First-principles data

Crystal & Space group & Theory & Result & lab value \\
\hline
AlCl3 & C2/m, monoclinic & PBE0 & atomic volume 26.0 Å^3/atom & volume 22.09 Å³/atom (diffraction) \\
beta-PbF2 & - & OFR2 & elastic constant C33 114 GPa; elastic constant C44 21.4 GPa; elastic constant C66 21.4 GPa & C44 20.84 GPa (single crystal, single-crystal elastic measurement) \\